Calculated properties

DFT-r2SCAN gives VTcSi (P-62m, No. 189) a maximum magnetic moment on an individual atom of 0.90 Bohr magnetons, a spontaneous magnetization of 0.00 T, a modulus of the electron spin polarization P(E$_F$) of 0.00 % and an energy of the lowest non-ferromagnetic order relative to the ferromagnetic state of -6 meV per magnetic atom.
phonons alone in r²SCAN, at 300 K predicts that Ni$_3$InSn$_2$ (P6/mmm, No. 191) has a mean free path of conduction electrons at 300 K with the r2SCAN meta-GGA of 19.5 nm.
rev-vdW-DF2 gives SnTaSe$_2$ (P6$_3$/mmc, No. 194) a magnetic moment per atom of 0.0 μB/atom.
DFT-HSE06 gives Tl$_2$Si$_2$O$_5$ (P6$_3$/mmc, No. 194) a V/N of 21 Å³ per atom.
r²SCAN+rVV10 predicts that MgTe (P4$_2$/mnm, No. 136) has a calculated min. direct gap of 3.06 eV. Measurements on MgTe (F-43m) find a band gap of 3.6 eV.
DFT-r2SCAN predicts that Sr$_2$AuScO$_4$ (I4/mcm, No. 140) has a r2SCAN high-frequency relative permittivity of 4.28.
DFT-HSE06 gives Si3O2F6 (C2/c) a calculated min. direct gap of 2.59 eV, a density ρ of 2.02 g cm⁻³ and a formation energy ΔE$_{cp}$ relative to the most competing phases of 77 meV/atom.
r²SCAN+rVV10 predicts that BaV$_2$O$_6$ (C2/m, No. 12) has a V/N of 16 Å³ per atom.
r²SCAN+U predicts that RbNaMo$_2$O$_4$ (P6$_3$/mmc, No. 194) has a V/N of 13 Å³ per atom.
r²SCAN+D4 gives the (11-20) W$_6$Mo surface (R-3m, No. 166) a γ$_{surf}$ of 3.8 J/m2.
Boltzmann equation in PET-OMat, on a structure that the potential relaxed and DFT didn't predicts that MnAlF$_6$ (P-1, No. 2) (temperature: 300) has a ratio of coherences' conductivity κ$_C$ to total lattice thermal conductivity at 300 K (Boltzmann equation, machine-learned force field) of 6.41 %, a four-phonon scattering fraction for heat-carrying phonons at 300 K (BTE, MLIP) of 8.7 %, a Λ at κ$_{cum}$/κ$_L$ = 0.5 (MLP-based phonon BTE, 300 K) of 13.4 nm, a BTE-calculated a-axis lattice thermal conductivity κ$_L$ at T = 300 K using a machine learning potential (MLP) of 6.75 W/(m·K), a b-axis lattice thermal conductivity at 300 K (machine-learned interatomic potential, phonon BTE) of 7.90 W/(m·K) and a κ$_L$,c(300 K) from MLIP + phonon BTE of 5.98 W/(m·K).
r²SCAN+rVV10 predicts that V2O5 (C2/m) has a V/N of 12 Å³ per atom. In the lab, V2O5 (Pmmn) shows a volume of 12.65 Å³/atom (diffraction).
HSEsol gives CsZn2AlTe4 (Ama2, no. 40) a calculated min. direct gap of 2.29 eV and a density ρ of 4.76 g cm⁻³.
DFT-HSE06 predicts that 1T-SnSe2 (P-3m1) has a calculated electronic band gap of 1.0 eV. Experimentally, SnSe2 (P-3m1) has a band gap of 1.0 eV.
Boltzmann equation in r²SCAN+U, with Al's mass set to 69.7 gives CoAl(BO$_3$)$_2$ (R-3, No. 148) (temperature: 300, grain: 20, mass of: Al, mass: 69.7) a fraction of κ$_L$ due to wave-like tunneling at 300 K from the r2SCAN+U Boltzmann transport equation with one element's atomic mass altered of 1.00 %, a ratio of four-phonon to total scattering for heat-transporting modes at T = 300 K in an r2SCAN+U BTE calculation with the mass of one atomic species altered of 2.0 %, a phonon MFP at 50% κ$_L$ accumulation at 300 K from the r2SCAN+U BTE with the atomic mass of one element modified of 99.8 nm, an a-axis lattice thermal conductivity at 300 K (BTE, r2SCAN+U, atomic mass of one element modified) of 38.80 W/(m·K), a lattice thermal conductivity along the b axis at 300 K (BTE, r2SCAN+U) with the atomic mass of one element modified of 38.80 W/(m·K) and a κ$_L$ along c at 300 K (r2SCAN+U BTE, modified mass for one element) of 33.90 W/(m·K).
Meep, on r²SCAN predicts that W2CuGaAl4 (P42/mcm) has a WGP extinction ratio at 365 nm of 53.0 dB and a wire grid polarizer transmission (365 nm) of 57 %.
DFT-r2SCAN gives Ca$_2$Te$_5$Cl$_2$ (Cmcm, No. 63) a polarization-dependent reflectance difference (633 nm) of 75 points.
HSE06, on the structure from r²SCAN+D4 predicts that SiTe (Cmc2$_1$, No. 36) has an optical dielectric constant ε$_∞$ calculated with HSE06 of 9.44.
r²SCAN+rVV10 gives GeNbCl5F3 (P-1) a V/N of 24 Å³ per atom.
Boltzmann equation in r²SCAN+U predicts that YMoO$_3$ (Pnma, No. 62) (temperature: 300) (remark: without scattering by spins) has an isotropically averaged lattice contribution to the thermal conductivity at 300 K (DFT+U, r2SCAN functional) of 2.07 W/(m·K), a lattice thermal conductivity along the least conductive direction at 300 K (BTE, r2SCAN+U) of 1.73 W/(m·K) and a lattice thermal conductivity anisotropy κ$_{max}$/κ$_{min}$ at 300 K (r2SCAN+U, BTE) of 1.35.
DFT-r2SCAN gives AlB2-type CaB$_2$ a magnetic moment per atom of 0.0 μB/atom.
DFT-r2SCAN predicts that the (100) TbNiC$_2$ surface (Amm2, No. 38) (non-spin-polarized) has a vacuum work function of 3.1 eV.
Slack's formula on r²SCAN's elastic constants predicts that ZnGaGeN$_3$ (P2$_1$, No. 4) has a Slack-model lattice thermal conductivity κ$_L$ at 300 K of 11.1 W/(m·K).
r²SCANh gives CdZnSiTe$_4$ (I-4, No. 82) a V/N of 32 Å³ per atom.